DFT results

compound	symmetry	observed	functional	remark	result
HgFe2O4	Fd-3m	-	r²SCAN+U	-	mass density 7.31 g cm⁻³; decomposition energy (negative if stable) 64 meV atom⁻¹
monoclinic Cs₄K₂Ni₂O₇	No. 12	-	DFT (r2SCAN)	-	largest site-resolved magnetic moment 1.87 μ_B; net magnetization 0.00 T; energetic preference for ferromagnetism over the lowest-lying alternative ordering -187.8 meV per magnetic atom
Sr2LuAsO6	C2/m	-	DD-r²SCANH with spin-orbit coupling	-	DD-r2SCANH minimum direct gap minus fundamental gap 0.00 eV
PtSnF8	C2	-	hybrid DFT (HSE06)	-	calculated min. direct gap 4.39 eV
orthorhombic Pt₂CrO₆	No. 31	-	r²SCAN+U	-	calculated E_g 0.00 eV
rhombohedral KTaO₃	No. 148	KTaO3 (Pm-3m): smallest direct gap 4.15 eV (295 K, spectroscopic ellipsometry)	hybrid DFT (HSE06)	-	calculated min. direct gap 6.36 eV
rhombohedral K₃AuSe₂	No. 167	-	hybrid DFT (HSE06)	-	total magnetic moment per atom 0.00 Bohr magnetons per atom
Ca3Ir	P42/mnm	-	DFT (r2SCAN)	-	cell volume per atom 29.6 Å^3/atom
orthorhombic BaSrPtH₆	No. 20	-	DFT (r2SCAN)	-	electronic contribution to the dielectric constant from r2SCAN 6.51
hexagonal K₅AgAs₂	No. 194	-	r²SCAN+rVV10	-	total magnetic moment per atom 0.00 Bohr magnetons per atom
monoclinic TlMn₂FeSe₄	No. 3	-	DFT (r2SCAN)	-	calculated E_g 0.99 eV
tetragonal LaMnC	No. 129	-	DFT (r2SCAN)	the magnetic order is undecided	total magnetic moment per atom 0.58 Bohr magnetons per atom